Computed values

Task: estimate the r2SCAN+D3(BJ) result for TiNbAl3Pt3 (Pmm2).
Answer: V/N 15 A^3/atom

Q: What does PBEsol give for CoV2S4 (C2/m)?
A: The V/N is 14 A^3/atom.

Q: What does r2SCAN give for Al6N5As (P31m)?
A: The V/N is 12 A^3/atom.

Q: What does MACE-MPA-0 (machine-learned potential) give for BaSrZr2O6 (Imm2)?
A: The V/N is 15 A^3/atom.

Task: estimate the r2SCAN result for MgSc2Zn (P4/mmm).
Answer: V/N 21 A^3/atom

Q: What does MACE-MPA-0 (machine-learned potential) give for ZrCo2Al (Pm-3m)?
A: The V/N is 14 A^3/atom.

Task: estimate the PBEsol result for Au6In3Sb2 (P21/c).
Answer: V/N 21 A^3/atom

Task: estimate the PBEsol result for TiSe (Pnma).
Answer: V/N 17 A^3/atom
As measured, it has a volume of 17.56 Å³/atom (diffraction).

Q: What does rVV10 give for Co3NiSe2S6 (C2/m)?
A: The V/N is 17 A^3/atom.

Task: estimate the PET-OMat-S (machine-learned potential) result for YPd2ZnGa2 (P-3m1).
Answer: V/N 18 A^3/atom

Task: estimate the r2SCAN result for Ru2O5 (C2/m).
Answer: V/N 13 A^3/atom

Q: What does HSE06 give for Sn4GeTe5 (I4)?
A: The V/N is 31 A^3/atom.

Q: What does MACE-MPA-0 (machine-learned potential) give for RbNpCuS3 (Cmcm)?
A: The V/N is 26 A^3/atom.
As measured, it has a volume of 24.26 Å³/atom (100 K, diffraction).

Task: estimate the PET-MAD-S 1.6 (machine-learned potential) result for Zn2SnGeAs4 (I-4).
Answer: V/N 24 A^3/atom

Task: estimate the PBEsol result for Ta4Pt5Zn (P4/mmm).
Answer: V/N 16 A^3/atom

Task: estimate the r2SCAN result for CoCu4 (R-3m).
Answer: V/N 11 A^3/atom

Q: What does SOGGA give for Ni3PtPd8Tl4 (I4/mmm)?
A: The V/N is 15 A^3/atom.

Task: estimate the rVV10 result for TiMoS2SeTe (Pm).
Answer: V/N 22 A^3/atom

Task: estimate the PBEsol result for TaRh3 (P6_3/mmc).
Answer: V/N 14 A^3/atom
Measurements on TaRh3 (Pm-3m) find a volume of 14.38 Å³/atom (diffraction).

Q: What does PET-OMat-S (machine-learned potential) give for NiPO4 (I4_1md)?
A: The V/N is 9 A^3/atom.

Task: estimate the PET-MAD-S 1.6 (machine-learned potential) result for RaCoN3 (C2/m).
Answer: V/N 19 A^3/atom

Task: estimate the PBEsol result for Ti8AgPdZn2 (I4/mmm).
Answer: V/N 16 A^3/atom

Task: estimate the r2SCAN result for Mg3HfPd4 (P4/mmm).
Answer: V/N 17 A^3/atom

Q: What does HSE06 give for Zr3ScCo8Al4 (Pm-3m) (remark: doubtful)?
A: The V/N is 15 A^3/atom.